Computed values

Task: estimate the PET-OMat-S (machine-learned potential) result for KTlGeCl6 (space group F-43m).
Answer: volume 28 Å³/atom

Q: What does r2SCAN+rVV10 give for SnMoS4 (space group Cm) (+1.5% biaxial strain in the (100) plane)?
A: The lowest optical phonon at the zone centre (negative if imaginary) is 57.96 cm⁻¹.

Q: What does r2SCAN give for ScAgTe2 (space group P-3m1)?
A: The lattice constant a is 4.214 Å, the lattice constant c is 6.900 Å, the density is 6.387 g/cm³ and the mean distance to the nearest neighbour is 2.968 Å.

Task: estimate the r2SCAN result for D022 tantalum trialuminide (space group I4/mmm).
Answer: volume 16 Å³/atom
When it is measured, the volume is 15.75 Å³/atom (293 K, diffraction).

Q: What does PBEsol give for LiNi2Au9 (space group P-3m1) (on the lattice of LiPd2Au9)?
A: The lowest optical phonon at the zone centre (negative if imaginary) is 37.73 cm⁻¹.

Task: estimate the SOGGA result for Cu2O (space group Pn-3m).
Answer: theoretical smallest direct gap 0.537 eV
Experimentally, it has a band gap of 2.17 eV (cuprite).

Q: What does PBEsol give for YInS2 (space group R-3m) (remark: doubtful)?
A: The electron effective mass is 0.89 m_e.

Q: What does r2SCAN give for VNi6Cd (space group P4/mmm)?
A: The density of states within about 0.2 eV of the Fermi level is 0.872 states/eV per atom.

Task: estimate the r2SCAN result for Ti3Al (space group P63/mmc).
Answer: density 4.276 g/cm³, mean distance to the nearest neighbour 2.817 Å, lattice constant a 5.748 Å, lattice constant c 4.631 Å and mean distance from the Ti site to its 14 nearest neighbours 3.029 Å
Experiment gives Ti3Al (P63/mmc) a density of 4.23 g/cm³ (DO19) and a = 5.78, c = 4.63 Å (DO19).

Task: estimate the PBEsol result for CsAlF4 (space group P4/mmm) (remark: without LO-TO splitting).
Answer: highest zone-center phonon 676 cm-1

Task: estimate the PBEsol result for InGaSSe2 (space group Cc) (remark: doubtful).
Answer: static dielectric constant 12

Q: What does SevenNet-0+D3(BJ) (machine-learned potential) give for orthorhombic Sb2Se3 (space group Pnma) (-2% biaxial strain in the (010) plane)?
A: The energy relative to the unstrained cell is 2.631 meV/atom and the mean in-plane stress, positive in tension is -0.836 GPa.